According to PBE0, Ga substituting for Al in 2H-CuAlO2 [P63/mmc] (1 in 8) has a calculated largest eigenvalue gap in the neighborhood of the Fermi level of 3.948 eV and a calculated gap between the highest occupied and lowest unoccupied levels of 3.948 eV.
According to GFN1-xTB (tight binding), Bi at the Se position (site 2 of 7) in trigonal ordered WSe₁.₇₅Te₀.₂₅ [P3m1, No. 156] (1 in 21) has a calculated largest eigenvalue gap in the neighborhood of the Fermi level of 0.225 eV and a calculated gap between the highest occupied and lowest unoccupied levels of 0.000 eV.
At the r2SCAN level, In at the Sn position (site 1 of 2) in orthorhombic ordered Sn₀.₅Ge₀.₂₅Si₀.₂₅O₂ [Cmm2, No. 35] (1 in 8) shows a calculated largest eigenvalue gap in the neighborhood of the Fermi level of 1.908 eV and a calculated gap between the highest occupied and lowest unoccupied levels of 0.000 eV.
According to HSE03, B at the C position in orthorhombic CsCNS [Pnma, No. 62] (25% B) has a calculated largest eigenvalue gap in the neighborhood of the Fermi level of 3.586 eV, a calculated gap between the highest occupied and lowest unoccupied levels of 1.111 eV, a total spin magnetic moment of the cell of 1 μ_B and a largest local spin magnetic moment μ_spin of 0.449 μ_B.
According to HSEsol, a neutral Ti self-interstitial in tetragonal ordered Zr₀.₇₅Ti₀.₂₅O₂ [I4̄2m, No. 121] (24-atom cell) has a calculated largest eigenvalue gap in the neighborhood of the Fermi level of 2.884 eV and a calculated gap between the highest occupied and lowest unoccupied levels of 0.972 eV.
At the GFN1-xTB (tight binding) level, S at the P position (site 2 of 2) in orthorhombic B₅P₃As₂ [Imm2, No. 44] (16.7% S) shows a calculated largest eigenvalue gap in the neighborhood of the Fermi level of 1.277 eV and a calculated gap between the highest occupied and lowest unoccupied levels of 0.000 eV.
At the PBEsol level, a neutral B-on-C antisite in a sheet of B6C3SeS2 (36-atom cell) (remark: doubtful: the moment doesn't fit the electron count, so bands are partly filled on this k-mesh) shows a calculated largest eigenvalue gap in the neighborhood of the Fermi level of 0.706 eV and a calculated gap between the highest occupied and lowest unoccupied levels of 0.000 eV.
At the HSE06@PBE level, a neutral Mg interstitial in MgCd3S4 [Amm2] (32-atom cell) shows a calculated largest eigenvalue gap in the neighborhood of the Fermi level of 1.580 eV and a calculated gap between the highest occupied and lowest unoccupied levels of 0.661 eV.
According to PBEsol, Sn substituting for In (site 1 of 2) in InGa2N3 [P3m1] (1 in 6) has a calculated largest eigenvalue gap in the neighborhood of the Fermi level of 0.461 eV and a calculated gap between the highest occupied and lowest unoccupied levels of 0.000 eV.
Experiment gives MgZn2O3 (alloy, P63mc) a band gap of 3.99 eV (film, optical transmission). At the LDA level, Al at the Zn position (site 2 of 2) in orthorhombic MgZn₂O₃ [Imm2, No. 44] (under +1% of biaxial strain in the (100) plane ({110} on the underlying cubic axes), 25% Al) shows a calculated largest eigenvalue gap in the neighborhood of the Fermi level of 1.562 eV and a calculated gap between the highest occupied and lowest unoccupied levels of 0.000 eV.
When CdS (P63mc) is measured, the band gap is 2.42 eV (hexagonal). At the PBE+D3(BJ) level, wurtzite CdS shows a calculated largest eigenvalue gap in the neighborhood of the Fermi level of 1.100 eV and a calculated gap between the highest occupied and lowest unoccupied levels of 1.100 eV.
When undoped Li3Sb (α, Na3As type, P63/mmc) is measured, the band gap is 1.0 eV (thermal gap, approximate). At the HSEsol level, Mg at the Li position (9-fold site) in hexagonal Li₃Sb [P6₃/mmc, No. 194] (1.85% Mg) (remark: doubtful: the step to a band edge, which was taken from another method's bands, may not hold here) shows a calculated largest eigenvalue gap in the neighborhood of the Fermi level of 0.324 eV and a calculated gap between the highest occupied and lowest unoccupied levels of 0.000 eV.
According to HSE03, tetragonal ordered W₀.₇₅Mo₀.₂₅O₃ [P4mm, No. 99] has a calculated largest eigenvalue gap in the neighborhood of the Fermi level of 0.897 eV and a calculated gap between the highest occupied and lowest unoccupied levels of 0.897 eV.
According to optB88-vdW, a neutral As vacancy (next to 1 Al and 3 In) in monoclinic In₂AlPAs₂ [Cm, No. 8] (36-atom cell) has a calculated largest eigenvalue gap in the neighborhood of the Fermi level of 0.467 eV and a calculated gap between the highest occupied and lowest unoccupied levels of 0.000 eV.
At the HSE06 level, Be at the B position in orthorhombic Li₃BS₃ [Pnma, No. 62] (1 in 4) shows a calculated largest eigenvalue gap in the neighborhood of the Fermi level of 3.337 eV, a calculated gap between the highest occupied and lowest unoccupied levels of 0.035 eV, a total spin magnetic moment of the cell of 1 μ_B and a largest local spin magnetic moment μ_spin of 0.192 μ_B.
According to vdW-DF-cx, Sc at the La position in trigonal LaYO₃ [P3̄m1, No. 164] (1 in 6) has a calculated largest eigenvalue gap in the neighborhood of the Fermi level of 3.719 eV and a calculated gap between the highest occupied and lowest unoccupied levels of 3.719 eV.
According to HSE06, monoclinic GeSi₁₁ [Cm, No. 8] has a calculated largest eigenvalue gap in the neighborhood of the Fermi level of 1.130 eV and a calculated gap between the highest occupied and lowest unoccupied levels of 1.130 eV.
At the PBE level, a neutral H vacancy in hexagonal Sc₂H₃P₃O₉ [P6₃/m, No. 176] (34-atom cell) shows a calculated largest eigenvalue gap in the neighborhood of the Fermi level of 1.743 eV and a calculated gap between the highest occupied and lowest unoccupied levels of 1.523 eV.
Experimentally, undoped K2CdSe2O6 (R-3m) has a band gap of 4.77 eV (powder, UV-vis diffuse reflectance). At the HSE06@PBE level, Sr substituting for K in K2CdSe2O6 [R-3m] (12.5% Sr) shows a calculated largest eigenvalue gap in the neighborhood of the Fermi level of 2.954 eV, a calculated gap between the highest occupied and lowest unoccupied levels of 1.277 eV, a total spin magnetic moment of the cell of 1 μ_B and a largest local spin magnetic moment μ_spin of 0.215 μ_B.
At the PBE level, a neutral Zn-on-Mg antisite in MgZnF4 [Cmmm] (24-atom cell) shows a calculated largest eigenvalue gap in the neighborhood of the Fermi level of 4.585 eV and a calculated gap between the highest occupied and lowest unoccupied levels of 4.585 eV.
According to LDA, monoclinic YGa₂Al₃N₆ [Cm, No. 8] has a calculated largest eigenvalue gap in the neighborhood of the Fermi level of 2.323 eV and a calculated gap between the highest occupied and lowest unoccupied levels of 2.323 eV.
At the HSE06@PBE level, neutral Al on the In site (site 1 of 3) in tetragonal ordered In₀.₅Ga₀.₃₇₅Al₀.₁₂₅N [P4̄, No. 81] (32-atom cell) shows a calculated largest eigenvalue gap in the neighborhood of the Fermi level of 1.614 eV and a calculated gap between the highest occupied and lowest unoccupied levels of 1.614 eV.
In the lab, Cd0.5Zn0.5S0.5Se0.5 (wurtzite, P63mc) shows a band gap of 2.45 eV (film, 300 K, optical transmission). At the GLLB-SC level, orthorhombic ordered Cd₀.₅Zn₀.₅S₀.₅Se₀.₅ [Pmc2₁, No. 26] shows a calculated largest eigenvalue gap in the neighborhood of the Fermi level of 2.115 eV and a calculated gap between the highest occupied and lowest unoccupied levels of 2.115 eV.
According to PBEsol, a neutral Al vacancy (site 1 of 2) in orthorhombic ordered Sc₀.₆₂₅Al₀.₃₇₅N [Cmm2, No. 35] (32-atom cell) (remark: doubtful: the moment doesn't fit the electron count, so bands are partly filled on this k-mesh) has a calculated largest eigenvalue gap in the neighborhood of the Fermi level of 0.857 eV and a calculated gap between the highest occupied and lowest unoccupied levels of 0.000 eV.
Experimentally, Al0.5In0.5N (alloy, wurtzite, P63mc) has an optical gap of 2.56 eV (film, sputtered on sapphire, degenerate n-type 10^20-10^21 cm-3, Burstein-Moss shifted). At the PBE level, a neutral Al vacancy (site 1 of 3) in InAlN2 [P3m1] (36-atom cell) (remark: doubtful) shows a calculated largest eigenvalue gap in the neighborhood of the Fermi level of 0.357 eV.
As measured, GaP (wurtzite, P63mc) has a band gap of 2.13 eV (nanostructure, 4 K). At the HSE06 level, Ge substituting for P in wurtzite GaP [P63mc] (1 in 18) shows a calculated largest eigenvalue gap in the neighborhood of the Fermi level of 1.474 eV, a calculated gap between the highest occupied and lowest unoccupied levels of 0.000 eV and a largest local spin magnetic moment μ_spin of 0.126 μ_B.
At the PBE level, Ca at the Na position in rhombohedral NaHF₂ [R3̄m, No. 166] (1 in 8) shows a calculated largest eigenvalue gap in the neighborhood of the Fermi level of 6.411 eV and a calculated gap between the highest occupied and lowest unoccupied levels of 0.000 eV.
At the PBEsol level, In at the Mg position in cubic ordered Mg₀.₇₅Zn₀.₂₅O [Pm3̄m, No. 221] (1 in 12) shows a calculated largest eigenvalue gap in the neighborhood of the Fermi level of 1.658 eV and a calculated gap between the highest occupied and lowest unoccupied levels of 0.000 eV.
According to optB88-vdW, neutral Se on the Pb site in rhombohedral PbCdSSe [R3m, No. 160] (28-atom cell) has a calculated largest eigenvalue gap in the neighborhood of the Fermi level of 1.045 eV and a calculated gap between the highest occupied and lowest unoccupied levels of 1.045 eV.
At the HSE06@PBE level, BaCaW2O8 [I-4] shows a calculated largest eigenvalue gap in the neighborhood of the Fermi level of 6.006 eV and a calculated gap between the highest occupied and lowest unoccupied levels of 6.006 eV.
At the PBE0 level, Cl at the S position in pyrite-type CdS₂ (12.5% Cl) shows a calculated largest eigenvalue gap in the neighborhood of the Fermi level of 1.571 eV, a calculated gap between the highest occupied and lowest unoccupied levels of 1.187 eV, a total spin magnetic moment of the cell of 1 μ_B and a largest local spin magnetic moment μ_spin of 0.539 μ_B.
According to PBEsol, O at the N position (site 1 of 2) in phenacite-type Ge₃N₄ (12.5% O) (remark: doubtful) has a calculated largest eigenvalue gap in the neighborhood of the Fermi level of 1.071 eV.